Compound & Space group & Case & expt. & Functional & V/N [Å³/atom] \\
\hline
monoclinic Ag$_4$C$_4$N$_4$Te$_3$S & Pm & - & - & MACE-MPA-0 (machine-learned potential) & 25.6 \\
trigonal Zr$_3$CrAl$_2$C$_2$ & P3m1 & - & - & r2SCAN & 16.1 \\
monoclinic AuGaOS & P2$_1$/c & - & - & PBEsol & 18.3 \\
Zr4AuHgC2 & P-6m2 & - & - & PBEsol & 17.0 \\
orthorhombic Co$_3$PdNi$_4$ & Pmm2 & - & - & r2SCAN & 11.2 \\
Ni2Cu4Al9 & P-3m1 & at 5 GPa & - & MS-PBEl & 13.8 \\
WC-type molybdenum mononitride & P$\bar{6}$m2 & - & MoN (P63mc): volume = 10.01 Å³/atom (diffraction) & OFR2 & 10.0 \\
tetragonal K$_2$AgBr$_7$ & I4/mmm & - & - & PBEsol & 33.7 \\
CH2ClI & Pna21 & -0.5% biaxial strain in the (001) plane & unstrained CH2ClI (Pna21): volume = 20.71 Å³/atom (180 K, diffraction) & HSE06+D3(BJ) & 19.4 \\
orthorhombic BaGa$_2$O$_4$ (barium gallate) & Pnma & - & - & PBEsol & 12.3 \\
ScOBr & C2/m & - & ScOBr (Pmmn): volume = 20.36 Å³/atom (293 K, diffraction) & r2SCAN+D3(BJ) & 19.6 \\
orthorhombic Ti$_5$Cr & Cmmm & - & - & PBEsol & 15.6 \\
monoclinic TaNb$_2$Ni$_2$Al$_7$ & Cm & uniaxial strain ∥ [010]: -1.5% & - & r2SCAN & 14.9 \\
LiAlSe2 & I-42d & -0.8% uniaxial strain along [100] & - & LDA & 22.1 \\
chalcopyrite CuInS2 & I-42d & - & volume = 21.04 Å³/atom (diffraction) & CHGNet 0.3.0+D3(BJ) (machine-learned potential) & 20.7 \\
hexagonal CaZnPH & P6$_3$mc & - & - & SevenNet-l3i5 (machine-learned potential) & 17.1 \\
tetragonal LaNiRuGe$_2$ & P4/nmm & - & - & PET-OMat-S (machine-learned potential) & 18.1 \\
cubic Ag$_2$HfSO$_6$ & Fm$\bar{3}$m & at 5 GPa & - & r2SCANh & 10.1 \\
HgCd4S5 & I-4 & - & - & PBEsol & 24.9 \\
monoclinic C$_6$H$_{18}$F$_2$N$_2$Pd & C2/m & - & - & rVV10 & 7.8 \\
Ru2RhAl4 & R-3m & - & - & MACE-MPA-0 (machine-learned potential) & 14.9 \\
h-TiAl$_2$ & - & (100) in-plane biaxial strain of +2.25% & unstrained TiAl2 (Cmmm): volume = 16.09 Å³/atom (diffraction) & N12 & 15.9 \\
triclinic Fe$_4$Sb$_4$Se$_3$S & P1 & at 10 GPa & - & r2SCAN & 16.4 \\
monoclinic Cu$_3$AgZn$_2$Si$_2$Te$_8$ & C2 & (010) in-plane biaxial strain of -0.5% & - & r2SCAN & 27.3 \\